Within HSE06+BSE, Li2HgCl3I (P1) is found to have an electron–hole binding energy of the lowest direct excitonic state of 1.242 eV and a lowest dipole-allowed exciton energy of 2.288 eV.
theta-Al2O3 (+1% (001) biaxial strain) was studied in HSE06+BSE, where its electron–hole binding energy of the lowest direct excitonic state equals 0.531 eV, its lowest dipole-allowed exciton energy equals 6.137 eV and its refractive index at λ = 589 nm from the Bethe–Salpeter equation equals 1.768. Measurements on unstrained Al2O3 (R-3c) find an exciton binding of 0.13 eV (from a model of the critical points, by vacuum ultraviolet spectroscopy). Measurements on unstrained Al2O3 (sapphire, R-3c) find a refractive index of 1.762 (mean index).